DFT results

EAM (force field) gives Co3Pd5Ni2 in P3m1 a cell volume per atom of 13 Å³ per atom. r2SCAN predicts that Na3Li2NiO4 in Pmn2_1 has a magnetic moment of 0.0 μB per atom. PBE predicts that BaCo2Bi2O in P4/mmm has a unit-cell parameter a of 3.835 Å, a c-axis lattice parameter of 9.234 Å, a volumetric mass density of 8.428 g cm⁻³, an avg. NN distance rNN of 2.525 Å, a min. Co–1NN distance of 1.917 Å and a d_max from Co to its first coordination shell of 1.917 Å. r2SCAN gives YVCoAu in Amm2 an electronic density of states near the Fermi level (within about 0.2 eV) of 0.630 states/eV per atom and a ⟨vF⟩ of 2.568 10⁵ m/s. PET-OMAD-S (machine-learned potential) predicts that CaY6Li in P-6m2 has a cell volume per atom of 31 Å³ per atom. PBEsol gives Sn2N2S in P6_3/mmc a volumetric mass density of 6.626 g cm⁻³, a unit-cell parameter a of 3.559 Å and a c-axis lattice parameter of 13.59 Å. PBE gives C2Si3 in Imm2 a volumetric mass density of 2.991 g cm⁻³, an avg. NN distance rNN of 1.944 Å, a unit-cell parameter a of 2.972 Å, a cell parameter along the b axis of 3.111 Å, a c-axis lattice parameter of 26.00 Å and a ⟨d⟩ from the C site to its 4 NNs of 1.850 Å. GFN1-xTB (tight binding) gives Al4Ga2PNAs4 in C222 a shear modulus (VRH average) of 31.00 GPa and a VRH Young's modulus of 80.59 GPa. PET-MAD-S 1.6 (machine-learned potential) gives Ag2BiSn in P-6m2 a B0 of 64 GPa. GW (G₀W₀@PBEsol) gives CsBa2PI2 in P-6m2 (+3.38% shear deformation between [0001] and [11-20]) a calculated lowest direct bandgap of 2.214 eV. MACE-MPA-0 (machine-learned potential) gives MnFePd6 in P4/mmm a formation energy per atom of -0.2 eV/atom. HSE06@PBE predicts that Mg3SeTe2 in P3m1 ((0001) in-plane biaxial strain of +1%) has a calculated band gap Eg of 2.7 eV. SevenNet-0+D3(BJ) (machine-learned potential) predicts that YSi2NbO8 in I-4 has a cell volume per atom of 10 Å³ per atom. PBE gives SnGe in F-43m an energy relative to the Cm phase of -50.04 meV per atom. MACE-MPA-0 (machine-learned potential) gives Ti2TaNbCo8 in R3m (uniaxially strained by +1.5% along [11-20]) a cell volume per atom of 13 Å³ per atom. r2SCAN predicts that PtHgIn in P3m1 ((0001) in-plane biaxial strain of -2.4%) has a cell volume per atom of 22 Å³ per atom. PET-OMAD-S (machine-learned potential) gives In2GaBAs4 in I-4 a minimum optical phonon frequency ω_min at the Γ point (imaginary modes negative) of 60.17 1/cm. WC predicts that TiN in Fm-3m (at 9 GPa) has an electronic density of states at the Fermi level N(EF) of 0.396 states/eV per atom and a ⟨vF⟩ of 7.498 10⁵ m/s. PBE predicts that HgTiNSb in P3m1 (at 4 GPa) has a ΔV/V0 of -9.967 %. rigid-ion Morse (force field) gives scandium orthoaluminate (ScAlO3) in R3c (under uniaxial strain of -3.6% in the [0001] direction, other dimensions fixed) an energy difference ΔE with respect to the unstrained lattice of 12.98 meV per atom and a uniaxial stress σ (positive in tension) of -11.78 GPa. PBE gives AlCu in R-3m ((0001) in-plane biaxial strain of -2%) an electronic density of states near the Fermi level (within about 0.2 eV) of 0.321 states/eV per atom and a ⟨vF⟩ of 8.735 10⁵ m/s. r2SCAN gives a sheet of SnSeTe an electronic density of states near the Fermi level (within about 0.2 eV) of 0.593 states/eV per atom. rev-vdW-DF2 gives CuAu-I ordered InGaAs2 in P-4m2 a calculated band gap Eg of 0.0 eV. When Ga0.5In0.5As (alloy, F-43m) is measured, the band gap is 0.81 eV. r2SCAN predicts that tin(IV) oxide (SnO2) in Fd-3m has a cell volume per atom of 28 Å³ per atom. As measured, SnO2 (P42/mnm) has a volume of 11.91 Å³/atom (diffraction).